Calculated properties

Q: What does r²SCAN + Kubo-Greenwood on PBEsol geometries give for randomly placed Pt atoms on Si sites in PtSi (Pnma) (6.0 per 100 lattice sites, or 12% of the Si sites, atoms at rest, averaged over directions) (remark: not checked against measurements; the perfect host distorts too; part may come from the host's own distortion; a cell changed shape, which a film might not allow)?
A: The residual resistivity is 114 μΩ cm and the residual resistivity per defect concentration is 19 μΩ cm per % of sites.

Task: estimate the HSE06 hybrid DFT result for monoclinic (P21/c) ZrO₂ with Nb on 3.12% of cation sites and N on 1.56% of anion sites (fully relaxed, single Zr₃₁NbO₆₃N SQS) (remark: not checked against measurements).
Answer: mean optical permittivity 4.61

Q: What does r²SCAN+rVV10 give for a 4-layer stack of WSe2 in AbA BaB AbA BaB stacking (sites lettered from the bottom, anions in capitals) (remark: not checked against measurements)?
A: The valence band maximum relative to the vacuum above (at Γ) is -5.085 eV, the share of the valence band maximum on layer 1 from the bottom is 10 %, the share of the valence band maximum on layer 2 from the bottom is 40 %, the share of the valence band maximum on layer 3 from the bottom is 40 %, the share of the valence band maximum on layer 4 from the bottom is 10 % and the conduction band minimum relative to the vacuum above (at 0.53 of the way from Γ to K) is -3.833 eV.

Task: estimate the ωB97X-D3(BJ) result for gaseous RhHCl3I (remark: a species has a lower, rearranged form).
Answer: dipole moment 3.13 D

Task: estimate the ωB97M(2)//PBE0-D3(BJ) result for the gas-phase reaction Ta(nBu)Cl4 → TaCl4 + nBu.
Answer: bond dissociation enthalpy at 298 K 226.6 kJ/mol

Q: What does harmonic transition-state theory on rev-vdW-DF2 give for the reaction RuCl2(CO)* → RuCl(CO)* + Cl* on Al-terminated RuAl(100) (remark: this method missed its lab check on barriers)?
A: The log10 of the forward rate constant in s⁻¹ (200 °C) is 11.2, the log10 of the forward rate constant in s⁻¹ (300 °C) is 11.5, the log10 of the forward rate constant in s⁻¹ (400 °C) is 11.7 and the log10 of the backward rate constant in s⁻¹ (300 °C, per site at unit coverages) is 8.5.

Task: estimate the HSE06 hybrid DFT result for a substitutional silicon impurity at the nitrogen site in wurtzite aluminum nitride (charge 0, spin 1/2, about C1 symmetry, nucleus: Si with 4 Al at 2.22 to 2.27 Å, part of the defect and with the most spin).
Answer: net spin on the atom (in its Voronoi cell) 0.467 electrons, net s spin on the atom (in its PAW sphere) 0.004 electrons, net p spin on the atom (in its PAW sphere) 0.221 electrons and net d spin on the atom (in its PAW sphere) 0.006 electrons

Q: What does DD-r²SCAN + one-dimensional multiphonon theory with HSE06 coupling give for In on As's site in CuAu-I ordered InGaAs2 (P-4m2) (net spin 1 μB at charge +1 and 0 μB at charge 0) (remark: other routes probably dominate; such values missed their lab check badly, and real capture can be far faster)?
A: The direct multiphonon capture cross-section at 300 K (electron capture at charge +1) is 5.9e-17 cm².

Task: estimate the r2SCAN meta-GGA result for N on O's site next to a vacancy of In in InGaZnO4 (P2/m) (Ga and Zn ordered in rows, charge +4, C1 symmetry, local vibrational mode: the 2nd highest of 5) (remark: its lab check passed, but had no case like this; the structure may be metastable in r2SCAN).
Answer: harmonic wavenumber 1274 cm-1 and harmonic wavenumber (¹⁵N in place of ¹⁴N at the defect's N) 1250 cm-1

Q: What does r2SCAN meta-GGA give for the 19 O atoms (those within 4 Å of the defect) at an O vacancy holding one H (charge -1; as H on metal; the missing O was bonded to 1 In and 3 Zn; nearest metals Ga at 1.5 Å, In at 1.8 Å, Zn at 2.5 Å, Zn at 2.6 Å and Zn at 3.3 Å) in a-InGaZnO (In:Ga:Zn = 1:1:4) (remark: not checked against measurements; a learned potential made the glass; metals trap two of the electrons, and in HSE06 such forms are almost never as stable as charge +1; without the cell's charged background, about 0.2 eV higher per unit of positive charge)?
A: The mean initial-state O 1s binding-energy shift (relative to the same atoms without the defect) is -0.12 eV.

Q: What does HSE06 hybrid DFT give for a pair made of substitutional indium and a lattice vacancy in diamond cubic silicon (Fd3̄m) (charge 0, spin 1/2, about C2h symmetry, nucleus: Si with 3 Si at 2.35 to 2.38 Å and 1 In at 2.86 Å, with the most spin, mean of 2 alike) (remark: sensitive to the k-mesh)?
A: The net spin on the atom (in its Voronoi cell) is 0.199 electrons, the net s spin on the atom (in its PAW sphere) is 0.021 electrons, the net p spin on the atom (in its PAW sphere) is 0.072 electrons and the net d spin on the atom (in its PAW sphere) is -0.001 electrons.

Task: estimate the r2SCAN meta-GGA result for Y₃Ru (Pnma) (c < a < b setting).
Answer: lattice constant a 7.310 Å, lattice constant b 9.220 Å and lattice constant c 6.378 Å
Measurements on Y3Ru (Pnma) find a = 7.325, b = 9.256, c = 6.337 Å (single crystal, single-crystal X-ray diffraction, on the paper's own axes).